Formula & Space group & Method & Formation energy [eV per atom] & expt. \\
\hline
tetragonal thorium oxysulfide (ThOS) & No. 129 & PBEsol & -3.11 & - \\
tetragonal cadmium diphosphide & - & PBEsol & -0.12 & - \\
wolframite-type indium tantalate & - & r2SCAN+rVV10 & -2.68 & - \\
siderite (iron carbonate) & No. 167 & optB88-vdW & -1.34 & formation enthalpy -1.5351 eV/atom (siderite, 298 K) \\
orthorhombic indium(I) bromide (InBr) & No. 63 & r2SCANh & -0.78 & formation enthalpy -175.3 kJ/mol (298 K) \\
α-cesium chloride & - & BEEF-vdW & -2.12 & formation enthalpy -106.6 kcal/mol, or -2.311 eV/atom (298 K) \\
B1 dysprosium arsenide & - & r2SCAN+D3 & -1.84 & formation enthalpy -78.1 kcal/mol (NaCl structure) \\
monoclinic chlorate of potash & No. 11 & HSE06 & -0.71 & formation enthalpy -397.73 kJ/mol (298.15 K) \\
hexagonal Th$_7$Rh$_3$ & No. 186 & BEEF-vdW, with its ensemble's spread & -0.58 & formation enthalpy -757.3 kJ/mol (hexagonal, 298 K) \\
Ru3Sn7 & Im-3m & r2SCAN0 & -0.26 & - \\
AsSeI & P21/c & PBEsol & -0.19 & - \\
RuSe2 & Pa-3 & AM05 & -0.46 & formation enthalpy -161.5 kJ/mol, or -0.5579 eV/atom (pyrite type, 298 K) \\
WOF4 & P-1 & r2SCAN & -2.74 & WOF4 (C2/m): formation enthalpy -1394.4 kJ/mol (298.15 K) \\
trigonal Pt$_2$Al$_3$ & No. 164 & LAK & -1.04 & formation enthalpy -475 kJ/mol (quoted from the de Boer and Pretorius compilations) \\
tellurantimony (antimony(III) telluride) & - & PET-OMat (a learned potential that was trained on PBE), at its own relaxed structure and not DFT's & -0.14 & formation enthalpy -14 kcal/mol (reduced to 298 K from high-temperature data, EMF) \\
orthorhombic SrMgSnSe$_4$ & No. 43 & RPBE & -1.06 & - \\
NaCl-type rubidium iodide & - & MACE-MPA-0 (a learned potential that was trained on PBE), at its own relaxed structure and not DFT's & -1.51 & formation enthalpy -330 kJ/mol (298 K, thermochemical table) \\
SrCrO4 & P21/c & vdW-DF2 & -2.76 & formation enthalpy -1435 kJ/mol (monoclinic) \\
Tl4PbTe3 & I4/mcm & LAK & -0.42 & - \\
orthorhombic Ba$_2$BiInSe$_5$ & No. 36 & r2SCAN+rVV10 & -1.45 & - \\
orthorhombic Th$_2$Se$_5$ & No. 60 & BLYP & -1.51 & - \\
orthorhombic lanthanum indate & - & PBE & -2.49 & - \\
cotunnite-type SnCl2 & Pnma & LDA & -1.19 & formation enthalpy -325.1 kJ/mol (298 K) \\
monoclinic Na$_2$CdSnS$_4$ & No. 5 & r2SCANh & -0.97 & - \\